- fluorite-type BaCl₂: DFT-PBEsol compression modulus 34 GPa; vs measured: BaCl2 (Pnma): bulk modulus = 47.2 GPa
- trigonal MgZnSe₂ (P3m1, No. 156), (0001) biaxial strain, ε = -0.5%: DFT-PBE directional harmonic mean hole mass ⟨1/mh*⟩⁻¹ 0.346 m_0
- trigonal TaGaN₂ (P3m1, No. 156): DFT-PBEsol compression modulus 198 GPa
- tetragonal GaAl₃N₄ (I4̄2m, No. 121), (100) biaxial strain, ε = -1.5%: DFT-PBEsol (remark: doubtful) electron effective mass 0.38 m_0
- cubic BeMoO₄ (F4̄3m, No. 216): HSE06@PBE theoretical Eg (direct) 6.042 eV
- tetragonal B₂NAs (P4̄m2, No. 115): DFT-r2SCAN V/N 9.6 Å^3/atom
- NaNCO (R3m): GLLB-SC directional harmonic mean hole mass ⟨1/mh*⟩⁻¹ 2.275 m_0
- ZnTe: DFT-PBEsol ν (Hill average) 0.293, longitudinal acoustic velocity (polycrystalline average) 3.819 km s⁻¹, transverse acoustic velocity vT in polycrystalline form 2.066 km s⁻¹, θD from elastic constants 226.2 K; vs measured: Poisson's ratio = 0.3 (isotropic average of measured elastic constants), longitudinal speed of sound = 3.8 km/s (298 K), Debye temperature = 225 K (cubic, single crystal)